DFT results

crystal; symmetry; case; observed; functional; V/N [Å³ per atom]
AgP2SbSe6; C2; -; -; r2SCAN+D3(BJ); 25.6
Ta2O5 (tantalum oxide); Cmmm; uniaxial strain ∥ [100]: +0.8%; unstrained Ta2O5 (Pmmm): volume 12.73 Å³/atom (diffraction); DFT (r2SCAN); 13.9
rutile TiO2; P42/mnm; -; volume 10.41 Å³/atom (diffraction); SevenNet-0 (machine-learned potential); 10.7
MgCd2ZnTe4 (magnesium cadmium zinc telluride); Pmmm; at p = 3 GPa; -; PET-OMat-S (machine-learned potential); 25.8
Au2InSnSb2 (gold indium tin antimonide); R3m; uniaxial strain ∥ [0001]: -1.5%; -; PET-OMAD-S (machine-learned potential); 24.9
CrS (chromium sulfide); P63/mmc; -; volume 14.81 Å³/atom (diffraction); revTPSS; 14.0
In5PAs2Sb2; R3m; -; -; DFT-LDA; 29.3
Ce2CdHgO6 (cerium cadmium mercury oxide); R32; +1.2% equibiaxial strain in (11-20); -; CHGNet 0.3.0+D3(BJ) (machine-learned potential); 15.6
InAlAsSb; R3m; -; -; DFT-LDA; 27.9
CsK2Fe2O4 (cesium potassium iron oxide); Cmcm; -; -; PBE+U; 19.4
Ta6ZrC7 (tantalum zirconium carbide); Immm; -; -; DFT (PBEsol); 11.2
intermetallic CuNi3Sn2Bi; Cm; uniaxial strain ∥ [001]: +1%; -; DFT (PBE); 17.8
Zr2CAl MAX phase; P63/mmc; -; -; DFT (r2SCAN); 17.4
intermetallic FeCoNi; I4mm; -1% equibiaxial strain in (100); -; DFT (PBE); 11.1
ordered In0.5Al0.5Bi; Amm2; -; -; RPBE; 29.9
intermetallic MnFeCoNi; Pmm2; +1.6% equibiaxial strain in (001); -; MEAM (force field); 11.7